Calculated properties

Task: estimate the DFT-HSE06 result for Mo6AlSi (Pm-3).
Answer: calculated E_gap 0.00 eV

Q: What does DFT-HSE06 give for CsLaIn2I6 (R3) (-0.8% biaxial strain in the (0001) plane)?
A: The calculated E_gap is 2.91 eV.

Q: What does DFT-HSE06 give for KAs₄O₆Br (P6/mmm) (constrained to the KAs₄O₆Cl lattice)?
A: The calculated E_gap is 4.31 eV.

Measurements on MoS1.5Se0.5 (alloy, P63/mmc) find an optical gap of 1.79 eV (1 layer, photoluminescence).
Task: estimate the HSE06+D3(BJ) result for ordered MoS₁.₅Se₀.₅ (P3m1).
Answer: calculated E_gap 1.29 eV

Q: What does DFT-r2SCAN give for AlGaV₂O₈ (C2/m)?
A: The calculated E_gap is 3.51 eV.

Q: What does DD-r2SCANH give for Hf₂N₂S (I4/mmm)?
A: The calculated E_gap is 3.09 eV.

Q: What does evGW0@r2SCAN give for NaCaCoH₆ (F4̄3m)?
A: The calculated E_gap is 4.08 eV.

Task: estimate the DFT-HSE06 result for NaAcPb₂Se₃S (Immm).
Answer: calculated E_gap 1.32 eV

Task: estimate the DFT-HSE06 result for SrCu2Ga3 (P6/mmm).
Answer: calculated E_gap 0.00 eV

Task: estimate the DD-r2SCANH+SOC result for Cd₄MgBeSe₅Te (Cm).
Answer: calculated E_gap 2.12 eV

Task: estimate the DFT-HSE06 result for YSc₂GaN₄ (Cmmm) (biaxial ε_∥ = -1.6%, (001) plane).
Answer: calculated E_gap 1.43 eV

Task: estimate the DFT-PBEsol result for Sc₄TiNbIn₆ (I4/mmm).
Answer: calculated E_gap 0.00 eV